We ran PET-MAD-S 1.6 (machine-learned potential) on rock-salt TaC in Fm-3m and found that its cell volume per atom is 11 Å³ per atom. When TaC (Fm-3m) is measured, the volume is 11.04 Å³/atom (diffraction).

When beta-tin silicon is calculated with GFN1-xTB (tight binding), the lowest zone-center optical phonon frequency (negative if imaginary) is 129.9 cm^-1.

When orthorhombic ordered Ge0.5Si0.5O2 in C2221, no. 20 ([010], [100] shear strain component = +2.4%) is calculated with GGA-PBE (remark: doubtful), the shortest bond length from Ge to its first coordination sphere is 1.768 angstrom and the largest Ge–ligand distance in the first coordination shell is 1.771 angstrom.

When C14 Laves phase TiFe2 in P63/mmc, no. 194 is calculated with GGA-PBE (remark: doubtful), the length of lattice vector a is 4.764 angstrom, the c lattice constant is 7.753 angstrom, the mass density is 6.956 g/cm³, the average nearest-neighbor distance ⟨dNN⟩ is 2.496 angstrom, the shortest bond length from Fe to its first coordination sphere is 2.346 angstrom and the largest Fe–ligand distance in the first coordination shell is 2.417 angstrom. When it is measured, a = 4.779, c = 7.76 Å (MgZn2 type).

When cubic BaSnO3 in Pm-3m is calculated with GW (G₀W₀@PBE), the calculated lowest direct band-gap energy E_dir is 2.648 eV. Experiment gives BaSnO3 (Pm-3m) a smallest direct gap of 3.1 eV (cubic perovskite, single crystal, optical transmission).

When cubic Mn (manganese) in Im-3m, no. 229 is calculated with GGA-PBE (remark: not the ground state), the maximum spin magnetic moment on a single atom is 0.812 Bohr magnetons. Experimentally, Mn (γ) has an ordered moment of 2.4 μB (for Mn, antiferromagnetic).

When monoclinic Cu2In2SSe3 in C2, no. 5 (ε_biax = +1.5% in the (100) plane) is calculated with PET-MAD-S 1.6 (machine-learned potential), the cell volume per atom is 24 Å³ per atom.

We ran GGA-PBE on tetragonal ordered Hf0.5Zr0.5N in P4/mmm, no. 123 (at 9 GPa) (remark: without LO-TO splitting) and found that its maximum zone-center phonon frequency (no LO-TO splitting) is 543 cm^-1.

When orthorhombic HfZrNbN3 in Imm2, no. 44 is calculated with PET-OMat-S (machine-learned potential), the cell volume per atom is 12 Å³ per atom.

We ran SevenNet-l3i5 (machine-learned potential) on tetragonal ScInO3 in I4/mcm, no. 140 and found that its lowest zone-center optical phonon frequency (negative if imaginary) is -338.8 cm^-1.

When hexagonal Ru2Ni in P63/mmc, no. 194 is calculated with SevenNet-l3i5 (machine-learned potential), the C44 is 64.77 GPa, the νH is 0.341, the aggregate compressional wave velocity VP is 5.568 km s⁻¹, the S-wave velocity of the polycrystalline material is 2.735 km s⁻¹ and the Debye temperature from elastic constants is 385.4 K.

When GeSi2N4 in Pm (+1.5% uniaxial strain along [010]) is calculated with GGA-PBEsol, the strain energy Es is 3.313 meV atom⁻¹ and the uniaxial normal stress (compression negative) is 6.473 GPa.

When MoFe2B4 in Immm (-1.5% uniaxial strain along [010], other dimensions held) is calculated with DFT-LDA, the magnetic moment per atom is 0.2 Bohr magnetons per atom.

We ran GGA-PBEsol on BaMoP2O8 in C2/m (+1% biaxial strain in the (001) plane) and found that its largest P–ligand distance in the first coordination shell is 1.565 angstrom and its out-of-plane strain ε⊥ for the (001) orientation is -0.834 %.

When stannite-type copper cadmium tin selenide is calculated with GGA-PBEsol, the ΔEf is -0.3 eV atom⁻¹.

When orthorhombic TiHf2NbO8 in Pmmm, no. 47 (ε_biax = +2.4% in the (100) plane) is calculated with SCAN (remark: doubtful), the density of electronic states g(E) within roughly 0.4 eV on either side of the Fermi level is 0.207 states/eV per atom.

When a sheet of SnCdSSe (-0.8% biaxial strain in its plane) is calculated with GGA-PBEsol, the strain energy Es is 0.788 meV atom⁻¹ and the mean normal membrane stress (tension positive) is -0.226 N/m.

When ferroelectric sodium nitrite (under uniaxial strain of +2% in the [010] direction, other dimensions fixed) is calculated with PBEsol+D3, the CBM effective mass is 2.99 m₀.

When tetragonal Zr2HfO6 in I4/mmm, no. 139 (at 3 GPa) is calculated with r²SCAN, the cell volume per atom is 11 Å³ per atom.

We ran r²SCAN on rutile MnF2 in P42/mnm and found that its magnetic moment per atom is 0.0 Bohr magnetons per atom.

We ran DFT-LDA on B1-MoN in Fm-3m and found that its density of electronic states g(E) within roughly 0.2 eV on either side of the Fermi level is 0.845 states/eV per atom and its Fermi velocity averaged over the Fermi surface is 6.053 10⁵ m/s.

We ran r²SCAN on trigonal Ga2NSb in P3m1, no. 156 and found that its mass density is 6.039 g/cm³, its average nearest-neighbor distance ⟨dNN⟩ is 2.269 angstrom, its length of lattice vector a is 3.153 angstrom, its c lattice constant is 17.59 angstrom and its avg. NN distance at the Sb site (4 neighbors) is 3.059 angstrom.

When monoclinic CaSn3O4 in Cm, no. 8 is calculated with HSE06@PBE, the calculated lowest direct band-gap energy E_dir is 1.710 eV.

We ran GGA-PBE on paraelectric lithium niobate (at 16 GPa) and found that its CBM effective mass is 0.61 m₀.

We ran PET-OMat-S (machine-learned potential) on tetragonal TaSiC2 in P-4m2, no. 115 and found that its lowest zone-center optical phonon frequency (negative if imaginary) is 202.4 cm^-1.

We ran MACE-MPA-0 (machine-learned potential) on TiNbSi2 in Fm-3m and found that its lowest zone-center optical phonon frequency (negative if imaginary) is 58.68 cm^-1.

We ran PET-OMAD-S (machine-learned potential) on orthorhombic K2CuAs in Cmcm, no. 63 and found that its lowest zone-center optical phonon frequency (negative if imaginary) is 53.27 cm^-1.

We ran PW91 on trigonal Ag2CeAs2 in P-3m1, no. 164 (remark: doubtful) and found that its CBM effective mass is 6.48 m₀.

When Co2P2S3Se3 in R3 is calculated with r2SCAN+rVV10, the cell volume per atom is 19 Å³ per atom.

When orthorhombic RbAgVF6 in Imma, no. 74 is calculated with r²SCAN, the calculated Eg sampled on the k-grid (possibly larger than the full-zone gap, set to 0 when less than 0.1 eV) is 0.00 eV.

We ran GGA-PBEsol on tetragonal Hf3SnO8 in I-42m, no. 121 (remark: doubtful: it includes the strain energy of another functional's geometry) and found that its ΔEf is -3.1 eV atom⁻¹.

When orthorhombic ordered Mg0.5Zn0.5O in Pmc21, no. 26 is calculated with DFT-LDA, the CBM effective mass is 0.27 m₀.